With DFT (PBE), we obtain for orthorhombic yttrium chromite (remark: not the ground state) an average volume per atom of 11.1 Å^3/atom. With DFT-LDA, we obtain for Sn2Mn3V3 (Pm, No. 6) (at 2.5 GPa) (remark: doubtful) an average volume per atom of 13.5 Å^3/atom. With DFT (PBEsol), we obtain for Ge3Si3N8 (Pm, No. 6) (+2% biaxial strain in the (010) plane, other dimensions held) an average electron effective mass of 0.36 m₀. With PBE+D2, we obtain for a 2D sheet of Ge2PBr an E_vac − E_CBM of 4.17 eV. Experiment gives unstrained BaTiO3 (Pm-3m) a band gap of 3.41 eV (thermal gap from high-temperature equilibrium conductivity (above 600 C), conductivity minimum vs PO2). With DFT (PBE), we obtain for cubic BaTiO3 (Pm-3m) (+3% uniaxial strain along [111], other dimensions held) a calculated bandgap of 1.72 eV. Calculations on AlGaIn2Sb4 (R3m, No. 160) (-0.5% uniaxial strain along [11-20]) with DFT (PBE) yield a unit-cell edge length c of 44.62 angstrom, a D_calc of 5.088 g/cc, a mean nearest-neighbour (NN) spacing of 2.739 angstrom, a shortest Sb–neighbor distance in the first coordination shell of 2.692 angstrom and a d_max from Sb to its first coordination shell of 2.870 angstrom. Calculations on a 2D sheet of Ge2SSe (+1.5% biaxial strain in its plane) with DFT-LDA yield a calculated direct band gap of 1.155 eV. Calculations on TiSiC2 (P63mc) with DFT-LDA yield an average electron effective mass of 0.36 m₀. With hybrid DFT (HSE06), we obtain for Na2PtO2 (Immm) (+1.5% uniaxial strain along [001], other dimensions held) a calculated direct band gap of 3.305 eV. When unstrained CrNaSe2 (R-3m) is measured, the saturation moment per atom is 0.75 μB (single crystal, in a saturating field, 2 K, SQUID magnetometry). Calculations on CrNaSe2 (R-3m, No. 166) (+4.5% shear strain between [0001] and [1-100]) with SCAN yield a net magnetization of 0.75 μ_B/atom. Calculations on Cd2Pt2MnCr (Pm, No. 6) with PET-OMat-S (machine-learned potential) yield a polycrystalline shear modulus in the Voigt-Reuss-Hill approximation of 15.63 GPa, a polycrystalline Young's modulus (Hill) of 44.73 GPa, a ν (Hill average) of 0.431, a polycrystalline P-wave velocity of 3.696 km/s, a polycrystalline shear wave velocity of 1.289 km/s and an elastic-constant Debye temperature T_D of 157.5 K. With DFT (PBEsol), we obtain for Fe2SeTe (P-6m2) (-1.5% uniaxial strain along [1-100]) a cell parameter a of 3.841 angstrom, a unit-cell edge length c of 4.953 angstrom, a D_calc of 8.267 g/cc, a mean nearest-neighbour (NN) spacing of 2.444 angstrom, a shortest Te–neighbor distance in the first coordination shell of 2.574 angstrom and a d_max from Te to its first coordination shell of 2.585 angstrom.